DFT results

## CuSbS2 in R3m
rVV10 results
density of states N(E) averaged over approximately E_F ± 0.2 eV: 0.562 states/eV per atom
average electron speed at the Fermi level: 4.554 10⁵ m/s

## rock-salt BaS in Fm-3m, +1.5% biaxial strain parallel to (001), zero out-of-plane strain
PBEsol results
remark: without LO-TO splitting
ω_max(Γ): 151 1/cm
measured: unstrained BaS (Fm-3m): highest zone-centre phonon = 150 cm⁻¹ (infrared reflection TO mode)

## TiNb3Co8 in P-4m2
PW91 results
remark: doubtful: it includes the strain energy of another functional's geometry
formation enthalpy: -0.19 eV atom⁻¹

## Ba2RuNbO6 in P4/mmm, uniaxial [110] strain of +1%
r²SCAN results
density of states N(E) averaged over approximately E_F ± 0.2 eV: 0.201 states/eV per atom
degree of spin polarisation around E_F: -72.84 %
largest local spin magnetic moment μ_spin: 0.878 μB
strain energy per atom: 0.936 meV/atom
applied uniaxial stress (σ > 0 for tension): 2.479 GPa

## TaNb3Co8 in R3m, +3% biaxial strain in the (0001) plane
CHGNet 0.3.0 (machine-learned potential) results
average volume per atom: 13.0 Å3/atom

## AlIn5As6 in Cm, uniaxial [010] strain of +2%
SCAN results
calculated lowest direct band-gap energy E_dir: 0.223 eV

## HfTi5C3N3 in Cm, under biaxial strain of +3.6% in the (100) plane
AM05 results
calculated E_g: 0.00 eV

## Ba2ZrSnO6 in P4/mmm
rigid-ion Morse (force field) results
lowest optical-branch frequency at the BZ center (negative for an imaginary mode): 97.13 1/cm

## Te2MoO9 in P-3m1, P = 9 GPa
PBEsol results
average volume per atom: 13.0 Å3/atom

## CaMn2O3 in Cmmm
CHGNet 0.3.0 (machine-learned potential) results
lowest optical-branch frequency at the BZ center (negative for an imaginary mode): -126.5 1/cm

## Ru2RhCo in P2/m, +2.25% shear strain between [100] and [010]
PBE results
density of states N(E) averaged over approximately E_F ± 0.2 eV: 1.274 states/eV per atom
average electron speed at the Fermi level: 4.211 10⁵ m/s
strain energy per atom: 3.805 meV/atom
shear stress: 4.019 GPa

## In2AlAsSb2 in P3m1, P = 2 GPa
SevenNet-l3i5+D3(BJ) (machine-learned potential) results
average volume per atom: 29.8 Å3/atom

## LaNi2Si in R-3m, sheared by +3.38% between the [0001] and [11-20] axes
PBEsol results
density of states N(E) averaged over approximately E_F ± 0.2 eV: 0.701 states/eV per atom
average electron speed at the Fermi level: 4.225 10⁵ m/s
strain energy per atom: 0.730 meV/atom
shear stress: 0.466 GPa

## GeSi3 in P2/m, -2.4% biaxial strain parallel to (100), zero out-of-plane strain
PBEsol results
lowest optical-branch frequency at the BZ center (negative for an imaginary mode): 70.20 1/cm

## Ge2Si3 in R-3m, under biaxial strain of +3% in the (11-20) plane
LDA results
average volume per atom: 21.4 Å3/atom

## Cd3F2Br2Cl2 in Fmmm, +0.5% uniaxial strain along [001]
PBE results
remark: doubtful
hole effective mass m_h* harmonically averaged over directions: 2.916 m_e